Simulation summary

Compound  Space group  Case  experimental value  Theory  Remark  V/N [Å³ per atom]
OsO4 (osmium oxide)  I-42m  under 6 GPa  OsO4 (C2) at ambient pressure: volume = 16.43 Å³/atom (diffraction)  PET-OMat-S+D3(BJ) (machine-learned potential)  -  13
Cu2SnTe3 (copper tin telluride)  Imm2  (001) biaxial strain, ε = -0.8%  -  r²SCAN  -  29
TaNi2 intermetallic  Fd-3m  -  TaNi2 (I4/mmm): volume = 13.23 Å³/atom (diffraction)  r²SCAN  -  13
Ba3Pt3AlZn2In3  Cm  -  -  r2SCAN+SOC  -  27
LaPtGe2Sn  I4mm  -  -  r2SCAN+SOC  -  22
ZrAgAl2 intermetallic  P4/mmm  -  -  LDA  -  17
Ta5MoPt2 intermetallic  P-4m2  -  -  PBEsol  -  17
B4P3Sb  Amm2  +1.5% uniaxial strain along [100]  -  r²SCAN  -  13
K4NiP2S8  P-1  -  -  BEEF-vdW  -  28
ordered Mg0.4Hg0.6S  R-3m  -  -  HSE06  -  20
ScCuAl2 intermetallic  P4/mmm  -  -  PET-OMat-S (machine-learned potential)  -  16
Pt2As (platinum arsenide)  I4/mmm  -  -  LDA  -  17
IrCu intermetallic  P4/nmm  -  -  PET-OMAD-S (machine-learned potential)  -  13
BaMnSO  P21/m  (010) biaxial strain, ε = +1%  -  r2SCAN+rVV10  -  20
KRbAgRhF6  F-43m  -  -  r²SCAN  -  16
MgTe (magnesium telluride)  F-43m  -  MgTe (P63mc): volume = 33.00 Å³/atom (diffraction)  PET-OMat-S (machine-learned potential)  -  35
TiNbVW intermetallic  F-43m  -  -  OFR2  -  16
AuAlTe2  I-42d  -  -  r²SCAN  -  30
ordered Cd0.25Hg0.25Zn0.5S  Cm  -  -  PBEsol  -  22
Cu3Sn intermetallic  Immm  -  Cu3Sn (Cmcm): volume = 14.29 Å³/atom (293 K, diffraction)  HSE06  -  14
BeHg2Zn2Se5 (beryllium mercury zinc selenide)  I-4m2  -  -  HSE06  -  24
HfPtS4 (hafnium platinum sulfide)  P-3m1  (0001) biaxial strain, ε = +1%  -  HSE06+D3  -  21
KNaSe6At2  R3  -  -  HSE06  -  43
Cd2SiSeS3  P1  -  -  r²SCAN  -  24
Ba3Au2Cd2As4 (barium gold cadmium arsenide)  P-3m1  -  -  HSE06  -  28
LaRh2Si2N  I4/mmm  +3% biaxial strain in the (100) plane  -  r2SCAN+SOC  -  16
RuNi2Ga3  P4/mmm  -  -  r²SCAN  -  13
Fe2InB2 (iron indium boride)  Cmmm  -  -  rMS-RPBEl  not the ground state  10
Ni3CuSn2 intermetallic  P6/mmm  -  -  LDA  -  15
BAl3P2As2  Pmm2  -  -  SCAN+rVV10  -  19
Au3N  Pm-3m  -  -  HSE06  -  20
φ-AgIn2  I4/mcm  -  volume = 22.17 Å³/atom (diffraction)  PBEsol  -  22